DFT results

According to LDA, trigonal vanadium ruthenium silicide VRuSi (space group P31m) (at the lattice parameters of WRuSi) has a total magnetic moment per atom of 0.11 μB/atom.
According to PBE+U, tetragonal intermetallic GdTc4Al8 (space group I4/mmm) has a formation energy per atom of -0.43 eV/atom.
According to PET-OMAD-S (machine-learned potential), tetragonal potassium magnesium arsenide KMgAs (space group P4/nmm) (+1.5% equibiaxial strain in (100)) has a lowest zone-center optical phonon frequency (negative if imaginary) of 94.24 1/cm.
When Si0.75Ge0.25 (diamond-type random alloy, Fd-3m) is measured, the highest zone-centre phonon is 502 cm⁻¹ (film, 300 K, Raman scattering). At the PET-OMAD-S (machine-learned potential) level, monoclinic GeSi3 (space group P2/m) (+0.5% [100] uniaxial strain) (remark: without LO-TO splitting) shows an ω_max(Γ) of 487 1/cm.
According to r²SCAN+rVV10, a sheet of Bi5SbTe9 (+0.5% biaxial strain in its plane) has an ionization potential of 5.45 eV.
At the LDA+SOC level, trigonal scandium gallium nitride ScGaN2 (space group P3m1) (at the lattice parameters of ScAlN2) shows a computed E_g (direct) of 2.454 eV.
According to r²SCAN, monoclinic Hf3CN2 (space group C2/m) (C2/m-ordered, unlike-pair fraction 50%) has a formation energy per atom of -1.78 eV/atom.
At the rev-vdW-DF2 level, tetragonal SnGeO2 (space group P4/nmm) (+0.75% equibiaxial strain in (001)) shows a length of lattice vector a of 3.757 angstrom, a cell parameter along the c axis of 9.183 angstrom, a ρ of 5.721 g/cc, an avg. NN distance r_NN of 2.172 angstrom, a smallest first-neighbour distance of oxygen of 2.118 angstrom and a maximum first-shell bond length around oxygen of 2.225 angstrom.
According to PET-OMat-S+D3(BJ) (machine-learned potential), pyrochlore Hf2Nd2O7 has a volume per atom of 13.7 Å^3/atom.
According to PBE+D3(BJ), In2SeS (space group R3m) (at 2 GPa) (remark: without LO-TO splitting) has an ω_max(Γ) of 273 1/cm.
At the LDA level, Ru2CoPtAl4 (space group Cmmm) shows a total magnetic moment per atom of 0.00 μB/atom.
According to rev-vdW-DF2, In6GaSb (space group P-6m2) has a computed energy gap of 0.00 eV.
In experiments on IrP2 (P21/c), the optical gap is 1.1 eV (300 K, direct). According to LDA, monoclinic iridium phosphide IrP2 (space group P21/c) has a computed energy gap of 0.72 eV.
According to RPBE, thortveitite-type In2Si2O7 has a computed energy gap of 3.12 eV.
At the GGA-PBEsol level, trigonal intermetallic Co3Fe (space group P-3m1) (at the lattice parameters of Co3Al) shows a DOS within ~0.2 eV of E_F of 1.277 states/eV per atom, an average band velocity magnitude at E_F of 2.277 10⁵ m/s, an electron spin polarization in an energy window around E_F of -71.06 % and a highest spin magnetic moment among all atomic sites of 2.507 Bohr magnetons.
According to CHGNet 0.3.0 (machine-learned potential), anatase TiO2 (space group I41/amd) (-1.5% biaxial strain in the (001) plane) has a strain energy of 3.634 meV atom⁻¹ and a mean in-plane stress σ_∥ (positive = tensile) of -3.459 GPa.
At the MACE-MPA-0 (machine-learned potential) level, monoclinic indium gallium aluminum nitride InGaAlN3 (space group Cm) (Cm-ordered, unlike-pair fraction 71%) shows a volume per atom of 12.5 Å^3/atom.
According to HSE06@PBE, CaPbHf2O6 (space group Pmm2) has a computed energy gap of 4.69 eV.
At the r²SCAN level, monoclinic yttrium scandium nitride YSc2N3 (space group C2/m) shows a lowest zone-center optical phonon frequency (negative if imaginary) of 163.6 1/cm.
According to PBE+D3(BJ), monoclinic AlB7N6As2 (space group Pm) has a formation energy per atom of -0.58 eV/atom.
According to MACE-MPA-0 (machine-learned potential), tetragonal calcium titanium ruthenium oxide Ca2TiRuO6 (space group P4/mmm) has a formation energy per atom of -2.54 eV/atom.
According to SevenNet-l3i5 (machine-learned potential), rhombohedral TaLaO2S2 (space group R-3m) (remark: without LO-TO splitting) has an ω_max(Γ) of 626 1/cm.
At the GGA-PBEsol level, tetragonal Sn2ZnCdCu4S8 (space group P-42m) (-0.5% equibiaxial strain in (001)) shows a computed energy gap of 0.00 eV.
Experimentally, AgTe (Pnma) has a volume of 25.74 Å³/atom (diffraction). At the GGA-PBEsol level, cubic silver telluride AgTe (space group F-43m) shows a volume per atom of 29.8 Å^3/atom.